First-principles data

With HISS, we obtain for Gd2In (P63/mmc, No. 194) a net spin moment of 5.06 μB per atom.
Calculations on ZrTi3Ag2Cu2 (I4mm) with PBEsol yield a B_0 of 134 GPa.
With HSE06, we obtain for Y2GaSi2 (Immm, No. 71) a min. optical phonon freq. at Γ (imag. as negative) of 114.8 cm^-1.
Calculations on α-Ti (P63/mmc, No. 194) (+2.4% biaxial strain in the (10-10) plane) with TM yield a cell volume per atom of 17.6 Å³ per atom. In the lab, unstrained Ti (P63/mmc) shows a volume of 17.66 Å³/atom (diffraction).
With PET-MAD-S 1.6 (machine-learned potential), we obtain for MoSi2-type Ti2Pd (-0.75% biaxial strain in the (110) plane) a cell volume per atom of 15.8 Å³ per atom. Experiment gives unstrained Ti2Pd (I4/mmm) a volume of 16.00 Å³/atom (diffraction).
Calculations on CdGaBiSe (R3m, No. 160) with PET-OMat-S (machine-learned potential) yield a B_0 of 37 GPa.
Calculations on IrRhPt10 (C2/m) with r2SCAN (remark: without LO-TO splitting) yield a highest optical phonon frequency at Γ of 204 cm^-1.
Calculations on rutile IrO2 (-1% uniaxial strain along [100]) with PBEsol yield an electron-phonon resistivity at 300 K of 7.9 μΩ-cm. In the lab, unstrained IrO2 (rutile, P42/mnm) shows a resistivity of 35 μΩ cm (bulk).
Calculations on FeSi (P63/mmc) with PBEsol yield a DOS within ~0.2 eV of E_F of 1.082 states/eV per atom, a mean carrier speed at the Fermi energy of 2.675 10⁵ m/s, a spin polarisation in the vicinity of the Fermi level of -50.18 %, a maximum spin magnetic moment on a single atom of 1.381 Bohr magnetons and a total energy with respect to the CsCl structure type of 856.0 meV atom⁻¹.
With LDA, we obtain for Cu2HgGeTe2SSe (Cm, No. 8) (+2.4% uniaxial strain along [001]) a cell volume per atom of 23.9 Å³ per atom.
With SevenNet-0 (machine-learned potential), we obtain for Ta4RhAu3 (I4/mmm, No. 139) (remark: doubtful: it relaxed to a cell whose proportions differ from the given one's by over 8%) a formation energy of -0.09 eV/atom.
With SevenNet-l3i5 (machine-learned potential), we obtain for NbPt4 (I4/m) a Hill-averaged shear modulus G_H of 60.52 GPa, a Young's modulus E in the Hill approximation of 167.9 GPa, an elastic constant C11 of 314.5 GPa, an elastic constant C12 of 208.8 GPa, an elastic constant C13 of 220.6 GPa and an elastic constant C33 of 304.9 GPa.